Calculated properties

Formula, Space group, System, Functional, Remark, Volume [A^3/atom], experimental value
ScVO4, Cmcm, -, r2SCAN, -, 13.0, "ScVO4 (I41/amd): volume 11.79 Å³/atom (296 K, diffraction)"
KRb₃AuICl₂, Pm, -, PBEsol+D3(BJ), -, 35.8, -
ordered Ga₀.₅Al₀.₅P, R3m, "(0001) biaxial strain, ε = -0.75%", r2SCAN, -, 20.1, -
PdGa₂, I4/mcm, -, r2SCAN+SOC, -, 16.3, -
Co₂AlSi, Fm3̄m, "(110) biaxial strain, ε = +1.6%", HSE06, -, 11.0, -
Mg2Cd3O5, Imm2, -, MS-PBEl, -, 14.8, -
PdAu7, Fm-3m, -, EAM (force field), -, 16.7, -
AgGaC₄P₂N₂, Cmm2, -, PET-OMAD-S (machine-learned potential), -, 27.2, -
Ta4W, R-3m, -, HSE06, -, 17.6, -
ScTiMn4, F-43m, -, r2SCAN, doubtful, 16.6, -
NbAu, Pmma, -, HSE06, -, 17.2, -
AgCu5, P4/mmm, -, PBEsol, -, 12.3, -
SrPbWO₆, P312, -, PBEsol, -, 15.1, -
In3GaSe3S, Cm, +1% uniaxial strain along [001], LDA, -, 26.4, -
Mg6TiO8, Fm-3m, -, PBEsol, -, 10.0, -
W₂IrPt, I4/mmm, -, r2SCAN, -, 15.0, -